We ran r2SCAN+rVV10 on one Cr atom on free-standing monolayer 1T-HfSe2 with two Se vacancies, one in each face and as close as they can be (remark: this method missed its lab check; the empty opening is metastable) and found that its adsorption energy at the most stable site, relative to the isolated atom (positive = bound) is 2.71 eV, its saddle-point energy for permeation relative to the free atom is -1.58 eV, its energy at the most stable site relative to bulk Cr is 1.04 eV, its relative energy of the pass-through transition state (zero: Cr atom in its bulk) is 2.17 eV, its energy relative to an adatom on the pristine sheet at its deepest site is -0.53 eV and its ΔE_TS for passing through the sheet (ref. adatom on pristine sheet) is 0.60 eV.

We ran DFT-HSE06 on interstitial Cr in zinc-blende ZnSe in F-43m (remark: a lower state may be missing; a further charge may be stable; this method missed its lab check) and found that its max. stable charge state q is 2 e and its minimum stable charge state is 0.00 e.

When Rh (elemental rhodium) in Fm-3m is calculated with RPBE, the atomic volume is 14.3 A^3/atom. When it is measured, the volume is 13.75 Å³/atom (diffraction).

We ran DFT-r2SCAN on the Sn(In)-V(O) complex in InGaZnO4 (indium gallium zinc oxide) in P2/m (cation-ordered, In site with 6 O neighbours (mean 2.19 Å) and O site with 3 In + 1 Zn neighbours (mean 2.12 Å), moment 1 μB in charge state +2 and 0 μB in charge state +1) (remark: one charge is never the lowest (negative U); the pair isn't bound at some charges) and found that its ΔQ (+2/+1) is 4.99 amu^½ Å and its peak atomic displacement for the +2/+1 charge-state pair is 0.46 angstrom.

When the N(i) defect in wurtzite gallium mononitride (spin state with total moment 1 μB for defect charge +2 and 2 μB for defect charge +1) is calculated with HSE06 + one-dimensional multiphonon theory (remark: such values missed their lab check badly, and real capture can be far faster), the direct multiphonon-emission cross section for valence-band hole capture at room temperature, q = +1 is 5.7e-19 cm², the direct multiphonon-emission cross section for valence-band hole capture at 150 K, q = +1 is 3.3e-20 cm², the direct multiphonon-emission cross section for valence-band hole capture at 450 K, q = +1 is 2.3e-18 cm², the C_p (300 K, direct multiphonon capture, defect charge q = +1 before capture) is 5.8e-12 cm³/s and the activation energy of the hole capture cross section near 300 K for charge state +1 is 0.10 eV.

When gaseous Sn(OH)(dmap) (name: (1-dimethylamino-2-propoxo)(hydroxo)tin) is calculated with binary-encounter-Bethe (BEB) theory on Hartree-Fock orbitals with an ωB97M-V threshold (remark: not checked against measurements), the maximum total electron-impact ionization cross section is 21.6 Å² and the electron energy at which the ionization cross section peaks is 78 eV.

We ran r2SCAN + T-matrix and Boltzmann transport on the Er(Al) defect in corundum (aluminum(III) oxide) (neutral, defect concentration 1 × 10²⁰ cm⁻³) (remark: this method missed its lab check) and found that its average phonon-defect scattering rate at 2 THz due to the mass difference only is 3.1 ns⁻¹, its average phonon-defect scattering rate at 3 THz due to the mass difference only is 41 ns⁻¹, its average phonon-defect scattering rate at 4 THz due to the mass difference only is 490 ns⁻¹, its average phonon-defect scattering rate at 6 THz due to the mass difference only is 96 ns⁻¹, its average phonon-defect scattering rate at 8 THz due to the mass difference only is 72 ns⁻¹ and its average phonon-defect scattering rate at 12 THz due to the mass difference only is 43 ns⁻¹.

We ran r2SCAN on r2SCAN+rVV10 geometries on reacted SiMe3Cl (split into C3H9Si (on O) and Cl (on In)) on clean bixbyite In2O3(111) surface (0.56 nm⁻² coverage) (remark: other products may be lower) and found that its adsorbate-induced vacuum level shift relative to the adsorbate-free surface is -0.09 eV.

When the homogeneous gas-phase silylation step MoO2Cl2 + Si2H6 → MoO2(SiH3)Cl + SiH3Cl is calculated with ωB97X-D3(BJ), the transition-state entropy at 298 K and 1 bar (relative to the separated reactants, singlet path) is -167.9 J/(mol K) and the zero-point contribution to the transition-state enthalpy (relative to the separated reactants, singlet path) is 8.2 kJ/mol.

When the gas-phase reaction TeHEt → TeH + Et is calculated with a collision-limit estimate on r2SCAN-D4//PBE0-D3(BJ) (remark: not checked against measurements; spin-orbit coupling is treated only roughly), the upper bound on log10(k∞/s⁻¹) at 200 °C is -3.3, the upper bound on log10(k∞/s⁻¹) at 300 °C is 0.4 and the upper bound on log10(k∞/s⁻¹) at 400 °C is 2.9.

We ran DFT-r2SCAN on an In atom (bonded to 5 O at 2.08 to 2.24 Å) (the lower in coupling of 2 such) in amorphous 5:1:3 indium-gallium-zinc oxide (quenched structure 2, no defects) (remark: such values missed their lab check, which had only other elements; a learned potential made the glass; the sign means little, as η is near 1) and found that its indium-115 quadrupolar coupling C_Q is -273 MHz and its EFG tensor asymmetry is 0.96.

We ran DFT-r2SCAN on an O atom (bonded to 1 Ga and 2 Zn; to 2 Ga and 1 Zn without the defect; 3.53 Å from the defect) at an O vacancy (charge 0; the missing O was bonded to 2 Ga and 1 Zn; nearest metals Ga at 1.4 Å, Ga at 1.4 Å, Zn at 2.1 Å, In at 3.1 Å and Zn at 3.2 Å) in amorphous In-Ga-Zn oxide (In:Ga:Zn = 1:1:2) (remark: such values missed their lab check; a learned potential made the glass) and found that its C_Q (e²qQ/h) of ¹⁷O is -4.22 MHz and its EFG tensor asymmetry is 0.86.

We ran DFT-r2SCAN on an O vacancy with added H near the interface of orthorhombic Hf0.5Zr0.5O2(100) on amorphous SiO2 (d = 0.3 Å from interface 1, in the o-Hf0.5Zr0.5O2 region) (remark: one site in one model; includes a wider rearrangement of the stack; not checked against measurements) and found that its binding energy (positive if bound) relative to interstitial H 2.8 Å into the amorphous SiO2 (Fermi level at the CBM of orthorhombic Hf0.5Zr0.5O2) is 0.23 eV.

When Si (Fd-3m) with Ga on 1.85% of the Si sites (9.2×10²⁰ cm⁻³) (periodic array of neutral dopants, at the undoped r2SCAN lattice, no spin-orbit coupling) is calculated with LAK on r2SCAN geometries (remark: the same calculation in HSE06 missed its lab check), the calculated Δ(E_C − E_V) of the pristine host with the same density p of jellium-compensated holes is 0.019 eV, the optical mass m_opt with the acceptors replaced by host atoms and jellium at the same hole count is 0.389 m0 and the bare plasma energy of the undoped host with the same number of holes in jellium is 1.80 eV.

We ran RPBE on r2SCAN geometries on Ag on N's site in MoN in Pnma (rich limits set by the pure elements or spontaneous vacancies, ignoring other compounds) (remark: not checked against measurements; the perfect host can distort, which makes this less sure) and found that its defect formation energy of dissolved Ag, Mo-rich chemical potentials, bulk Ag reference is 6.45 eV and its defect formation energy of dissolved Ag, N-rich chemical potentials, bulk Ag reference is 6.89 eV.

When electron attachment to an isolated Ru(NH2)3 molecule with dissociation into neutral Ru(NH2)2 and the NH2⁻ anion is calculated with PBE0-D3(BJ)//ωB97X-D3(BJ) (remark: not checked against measurements; a ground state's spin is unsure), the thermochemical threshold at 0 K is 2.74 eV.